Computed values

With r2SCAN+rVV10, we obtain for RaAc11Sb4Te8 (P-3m1) a magnetization M of 0.00 Bohr magnetons per atom.
Calculations on GeSiO4 (I-4, no. 82) with DFT-r2SCAN yield a magnetization M of 0.00 Bohr magnetons per atom.
Calculations on Y8SiTe7Br2 (P-1) with r2SCAN+rVV10 yield a magnetization M of 0.00 Bohr magnetons per atom.
With DFT-r2SCAN, we obtain for NaTi7N8 (Fm-3m) a magnetization M of 0.00 Bohr magnetons per atom.
Calculations on TlBaBiTeO6 (F-43m, no. 216) with DFT-r2SCAN yield a magnetization M of 0.00 Bohr magnetons per atom.
With r2SCAN+U, we obtain for AgVO4 (C2/c) a magnetization M of 0.00 Bohr magnetons per atom.
Calculations on Pd2GaO6 (P42/mnm, no. 136) with DFT-r2SCAN yield a magnetization M of 0.11 Bohr magnetons per atom.
With DFT-HSE06, we obtain for Pb3ZrO8 (P2, no. 3) a magnetization M of 0.00 Bohr magnetons per atom.
Calculations on Ti3B8O6N8 (P-1, no. 2) with DFT-r2SCAN yield a magnetization M of 0.00 Bohr magnetons per atom.
With r2SCAN+rVV10, we obtain for Ta2Se (P4/ncc, no. 130) a magnetization M of 0.00 Bohr magnetons per atom.
Calculations on MgAl2Te4 (Pc, no. 7) with r2SCAN+rVV10 yield a magnetization M of 0.00 Bohr magnetons per atom.
With DFT-r2SCAN, we obtain for RuTaO4 (C2/m, no. 12) (remark: the magnetic order is undecided) a magnetization M of 0.00 Bohr magnetons per atom.
With DFT-HSE06, we obtain for K15Ga15O28(NH2)F3 (P1, no. 1) a magnetization M of 0.00 Bohr magnetons per atom.
With r2SCAN+U, we obtain for K3WO5 (P4/nmm, no. 129) a magnetization M of 0.00 Bohr magnetons per atom.
With DFT-r2SCAN, we obtain for Lu2MnHf2N5 (C2/m, no. 12) a magnetization M of 0.00 Bohr magnetons per atom.
With DFT-r2SCAN, we obtain for IrAg12Au7Zn8 (R3m) a magnetization M of 0.00 Bohr magnetons per atom.
With r2SCANh, we obtain for Mg4TiN4 (P-1, no. 2) a magnetization M of 0.00 Bohr magnetons per atom.
Calculations on Mo2GeC (P63/mmc, no. 194) with DFT-r2SCAN yield a magnetization M of 0.00 Bohr magnetons per atom.
With DFT-r2SCAN, we obtain for YAl(BO3)2 (Ibam, no. 72) a magnetization M of 0.00 Bohr magnetons per atom.
With DFT-r2SCAN, we obtain for Fe3Se4 (triiron tetraselenide) (Fd-3m, no. 227) a magnetization M of 0.55 Bohr magnetons per atom. Measurements on Fe3Se4 (C2/m) find a saturation moment per atom of 0.1286 μB (powder, experimental value quoted from Lambert-Andron 1969).
Calculations on ScPt5Ge (I4/mmm) with DFT-r2SCAN yield a magnetization M of 0.00 Bohr magnetons per atom.
Calculations on ZrAu (P4mm, no. 99) with DFT-r2SCAN (remark: the magnetic order is undecided) yield a magnetization M of 0.00 Bohr magnetons per atom.
Calculations on GaAl12 (R-3, no. 148) with DFT-r2SCAN yield a magnetization M of 0.00 Bohr magnetons per atom.
Calculations on La2Ta2O7Cl2 (P42/m, no. 84) with DFT-r2SCAN yield a magnetization M of 0.00 Bohr magnetons per atom.
With DFT-r2SCAN, we obtain for TbIrSi (Pnma) (remark: 4f moments left out) a magnetization M of 0.00 Bohr magnetons per atom.
Calculations on HfTa2C2 (R-3m, no. 166) with DFT-PBEsol yield a magnetization M of 0.00 Bohr magnetons per atom.
Calculations on Mg3HgTe8 (R-3) with r2SCAN+rVV10 yield a magnetization M of 0.00 Bohr magnetons per atom.
With r2SCAN+rVV10, we obtain for C3HB2N2 (P-3m1, no. 164) a magnetization M of 0.00 Bohr magnetons per atom.
Calculations on Ca15OsO16 (P4/mmm) with DFT-r2SCAN yield a magnetization M of 0.00 Bohr magnetons per atom.
Calculations on K2(SH)(SeH) (Pm, no. 6) with r2SCAN+rVV10 yield a magnetization M of 0.00 Bohr magnetons per atom.
Calculations on MnCrHfO7 (R-3, no. 148) with r2SCAN+U+rVV10 (remark: the magnetic order is undecided) yield a magnetization M of 0.30 Bohr magnetons per atom.
With r2SCAN+rVV10, we obtain for pyrite-type rhodium diselenide (Pa-3, no. 205) a magnetization M of 0.00 Bohr magnetons per atom.